Computed values

Formula & Space group & Case & observed & Theory & Remark & Result \\
\hline
Ti4CN3(010) surface & C2/m & 6.0 Å film & - & DFT-PBEsol & - & work function 3.63 eV \\
ordered HgS0.2Te0.8 & Imm2 & - & - & Stillinger-Weber (force field) & - & average volume per atom 31.7 Å3/atom \\
NaFeAs(100) surface & P4/nmm & 9.8 Å film & - & DFT (LDA) & doubtful & calculated energy gap 0.00 eV \\
GeSi2N4 & Cc & - & - & vdW-DF-cx & doubtful: it includes the strain energy of another functional's geometry & formation energy per atom -0.89 eV per atom \\
ZrMo2O8 & P-3m1 & - & ZrMo2O8 (C2/c): volume 13.00 Å³/atom (diffraction) & PBE+D3(BJ) & - & average volume per atom 16.1 Å3/atom \\
Si2CO6 & C2 & B substituting for C (B_C), 1 in 4 & - & DFT (LDA) & - & largest local magnetic moment (spin contribution) 0.125 μ_B \\
FeCoNi(010) surface & Imm2 & 8.7 Å film & - & PW91 & - & magnetic moment 1.67 μ_B/atom \\
ordered Ta1.5Nb0.5O5 & Amm2 & H substituting for O (H_O) (site 3 of 6), 1 in 20 & - & DFT-r2SCAN & - & calculated largest gap near EF 3.298 eV; calculated occupied-unoccupied gap 0.000 eV \\
ZnGePAs & R3m & (11-20) surface, 5.9 Å film & - & DFT-PBEsol & - & density of states N(E) averaged over approximately EF ± 0.2 eV 0.293 states/eV per atom \\
Hf4ZrS10 & C2/m & - & - & PBE+D3(BJ) & - & unit-cell edge length a 21.97 Å; cell length b 3.607 Å; lattice constant c 8.488 Å; crystal density 5.777 g/cm^3; average nearest-neighbor distance 2.536 Å; conventional unit cell angle β 105.8 ° \\
MgZnO2 & Ima2 & neutral O vacancy (next to 1 Mg and 3 Zn), 32-atom cell, from the pure elements & - & DFT (LDA) & doubtful: it includes the strain energy of another functional's geometry & energy of formation 4.74 eV \\
cotunnite-type ThS2(001) surface & - & 12.8 Å film & - & r2SCAN+D3(BJ) & - & electron affinity 3.43 eV \\
ordered Mo0.5W0.5Si2(100) surface & Cmmm & 4.5 Å film & - & DFT-PBEsol & - & surface energy γ 2.46 J/m2 \\
TiMo & Cmmm & neutral Mo vacancy defect (Vac_Mo), 32-atom cell & - & DFT-r2SCAN & - & density of states N(E) averaged over approximately EF ± 0.4 eV 1.066 states/eV per atom \\
Cd2HfZrO6 & R3 & - & - & DFT-PBE & - & electron band mass 0.35 mₑ \\
Mo3RuSi4 & P-6m2 & - & - & PET-OMat-S (machine-learned potential) & - & compression modulus 205 GPa \\
Ga5AlP6 & C222 & Si substituting for P (Si_P) (next to 4 Ga), 1 in 12 & - & DFT-r2SCAN & - & calculated largest gap near EF 1.475 eV; calculated occupied-unoccupied gap 0.000 eV \\
InGaSe3 & R3m & atomically thin sheet, 1 layer & - & r2SCAN+rVV10 & - & cleavage energy 0.31 J/m2 \\
W2Mo & Fmmm & (010) surface, 6.8 Å film & - & EAM (force field) & - & surface energy γ 2.43 J/m2 \\
LiVO2 & R-3m & - & a = 2.841, c = 14.75 Å (layered), density 4.4 g/cm³ & DFT-PBEsol & - & unit-cell edge length a 2.764 Å; lattice constant c 14.89 Å; crystal density 4.546 g/cm^3; average nearest-neighbor distance 2.008 Å; minimum atomic pair distance r_min 1.994 Å \\
InN & - & (10-10)-oriented film, about 12 Å thick & - & DFT-PBEsol & - & VBM depth below vacuum 5.16 eV \\
Al4PAs3 & Pmm2 & C substituting for P, under -2.4% of biaxial strain in the (001) plane, 1 in 4 & - & DFT-PBEsol & - & substitutional energy 2.07 eV \\
CuO(101) surface & P4_2/mmc & 5.1 Å film & CuO (C2/c): work function 5.34 eV (photoemission) & DFT-PBE & - & work function 5.62 eV \\
PdAu2Cu5 & P4/mmm & - & - & PET-MAD-S 1.6 (machine-learned potential) & - & elastic stiffness constant C44 68.99 GPa; Poisson's ratio (Hill) 0.338 \\